According to DFT (PBE), PbSrTi2O6 [Fm-3m] (remark: doubtful) has a hole effective mass (harmonic mean over directions) of 1.435 mₑ.
According to DFT (PBE), rocksalt yttrium monoarsenide [Fm-3m] has a cell volume per atom of 24.7 Å³/atom. When it is measured, the volume is 24.21 Å³/atom (diffraction).
According to DFT-LDA, Ge9Sn2Si [Cm] (+1.5% uniaxial strain parallel to [001]) has an electronic DOS in a window of about ±0.4 eV centered on the Fermi energy of 0.059 states/eV per atom, a strain energy of 1.787 meV/atom and a tension-positive uniaxial stress of 1.597 GPa.
At the LAK level, cubic BaZrO3 [Pm-3m] (+2.25% shear strain between [001] and [110]) shows a m_e* of 0.55 mₑ.
According to PBEsol+SOC, SrLiSn [P63/mmc] (+1.5% biaxial strain in the (0001) plane) has a theoretical bandgap energy of 0.00 eV.
At the DFT-LDA level, InBr (indium monobromide) [Cmcm] (-2% uniaxial strain parallel to [100]) shows a cell volume per atom of 28.3 Å³/atom. In the lab, unstrained InBr (Cmcm) shows a volume of 32.67 Å³/atom (diffraction).
At the MACE-MPA-0 (machine-learned potential) level, Na2SO [P31m] shows a bulk modulus B_0 of 40 GPa.
At the PW91 level, B20 PtAl [P213] shows an electronic DOS in a window of about ±0.2 eV centered on the Fermi energy of 0.180 states/eV per atom.
At the DFT (PBE) level, La2YAlO6 [Pm] (remark: without LO-TO splitting) shows a maximum zone-center phonon frequency (no LO-TO splitting) of 691 cm-1.
At the PBE+U level, Ce3ZrO8 [P4/mmm] (remark: without LO-TO splitting) shows a maximum zone-center phonon frequency (no LO-TO splitting) of 600 cm-1.
At the PET-OMAD-S (machine-learned potential) level, YInGa2O6 [Cm] (+1.2% uniaxial strain along [100]) shows a cell volume per atom of 12.3 Å³/atom.
According to DFT (PBEsol), ScTiC2 [R-3m] (+2% uniaxial strain parallel to [0001]) has a lattice constant a of 3.118 angstrom, a lattice constant c of 15.88 angstrom, a ρ of 4.353 g/cc, a mean NN distance of 2.205 angstrom, a shortest Ti–X distance (X in the first shell) of 2.173 angstrom and a longest Ti bond length in the first coordination shell of 2.173 angstrom.
According to DFT (PBEsol), R8 germanium [R-3] has a cell volume per atom of 20.5 Å³/atom. In the lab, Ge (Fd-3m) shows a volume of 22.64 Å³/atom (298 K, diffraction).
At the DFT (PBEsol) level, Ti3VC2N2 [Cm] shows an electronic DOS in a window of about ±0.2 eV centered on the Fermi energy of 0.412 states/eV per atom.
According to SCAN, Zr2Mo5CrN8 [P2/m] (at 9 GPa) has a theoretical bandgap energy of 0.00 eV.
According to PBE+D3(BJ), InGaS2 [R3m] has a formation energy from the elements of -0.62 eV atom⁻¹.
At the DFT (PBEsol) level, an atomically thin sheet of CrPS4 (chromium phosphorus tetrasulfide) shows a CBM depth below vacuum of 5.03 eV.
At the DFT (r2SCAN) level, cubic perovskite magnesium zirconium trioxide shows a m_e* of 0.30 mₑ.
According to GW (G0W0 from PBE), HfO2 (hafnium dioxide) [Pa-3] has a theoretical direct band gap of 5.849 eV. As measured, HfO2 (monoclinic, P21/c) has a smallest direct gap of 5.61 eV (powder, 300 K, diffuse reflectance).
According to EAM (force field), W6PtAl [P-4m2] has an arithmetic mean of the Voigt and Reuss shear moduli of 126.2 GPa, a Young's modulus (Voigt–Reuss–Hill average) of 329.7 GPa, a stiffness matrix element C11 of 512.1 GPa, a stiffness matrix element C12 of 169.0 GPa, a stiffness matrix element C13 of 169.6 GPa and a stiffness matrix element C33 of 513.3 GPa.
According to SevenNet-l3i5 (machine-learned potential), Sc2InN3 [P-3m1] (remark: without LO-TO splitting) has a maximum zone-center phonon frequency (no LO-TO splitting) of 619 cm-1.
According to DFT (PBEsol), InGaAl2O6 [R3] has a m_e* of 0.29 mₑ.
According to DFT (PBE), Pb3Si [R3m] has a ρ of 7.232 g/cc, a mean NN distance of 2.803 angstrom, a lattice constant a of 4.667 angstrom, a lattice constant c of 23.73 angstrom and a Pb-site bond length averaged over the 4 nearest neighbours of 2.943 angstrom.
According to DFT (PBEsol), Hf2ZrTiO8 [P-42m] (-3% uniaxial strain parallel to [110]) has a strain energy of 2.990 meV/atom and a tension-positive uniaxial stress of -3.070 GPa.
At the DFT (PBE) level, PbSiGe2 [P3m1] (under biaxial strain of +1.5% in the (0001) plane) shows a lattice constant a of 4.262 angstrom, a lattice constant c of 7.037 angstrom, a ρ of 5.709 g/cc, a mean NN distance of 2.531 angstrom, a shortest Pb–X distance (X in the first shell) of 2.700 angstrom and a longest Pb bond length in the first coordination shell of 2.785 angstrom.
According to PET-OMat-S (machine-learned potential), TlMnF3 (thallium manganese trifluoride) [Pm-3m] (+0.75% uniaxial strain parallel to [001]) has a strain energy of 0.214 meV/atom and a tension-positive uniaxial stress of 0.562 GPa.
According to SevenNet-0+D3(BJ) (machine-learned potential), hexagonal barium titanium trisulfide [P6_3/mmc] (+0.5% uniaxial strain parallel to [1-100]) has a strain energy of 0.107 meV/atom and a tension-positive uniaxial stress of 0.305 GPa.
According to PET-OMat-S (machine-learned potential), Li7NbO6 [R3] (under biaxial strain of +1% in the (0001) plane) has a strain energy of 0.972 meV/atom and a mean in-plane stress σ_∥ (positive = tensile) of 1.611 GPa.
According to SevenNet-l3i5 (machine-learned potential), VFeO3 [R32] has a lowest ω_opt(Γ) (< 0 if imaginary) of -208.5 cm-1.
At the DFT (PBEsol) level, Mg4SSeTe2 [Pm] shows a cell volume per atom of 28.5 Å³/atom.
According to PW91, Na3ScAs2 [Cmmm] (remark: doubtful: it includes the strain energy of another functional's geometry) has a formation energy from the elements of -0.47 eV atom⁻¹.
At the GFN1-xTB (tight binding) level, Chevrel-phase Mo6SnS8 (+1.6% (10-10) biaxial strain, out-of-plane dimension fixed) shows an electronic DOS in a window of about ±0.4 eV centered on the Fermi energy of 0.608 states/eV per atom, a strain energy of 6.099 meV/atom and a mean in-plane stress σ_∥ (positive = tensile) of 3.079 GPa.